Computed values

LiAlSi (F-43m), +2% biaxial strain in the (110) plane
functional: PBEsol
remark: without LO-TO splitting
maximum zone-center phonon frequency (no LO-TO splitting): 366 cm-1

Cu3Au-type PtCu3
functional: PET-OMAD-S (machine-learned potential)
remark: without LO-TO splitting
maximum zone-center phonon frequency (no LO-TO splitting): 234 cm-1

2H-copper indium oxide (P6_3/mmc, no. 194)
functional: PBEsol
remark: without LO-TO splitting
maximum zone-center phonon frequency (no LO-TO splitting): 710 cm-1
expt.: CuInO2 (3-layer polytype, R-3m): highest zone-centre phonon = 678 cm⁻¹ (powder, Raman)

HfNiGe (F-43m, no. 216)
functional: PET-OMAD-S (machine-learned potential)
remark: without LO-TO splitting
maximum zone-center phonon frequency (no LO-TO splitting): 239 cm-1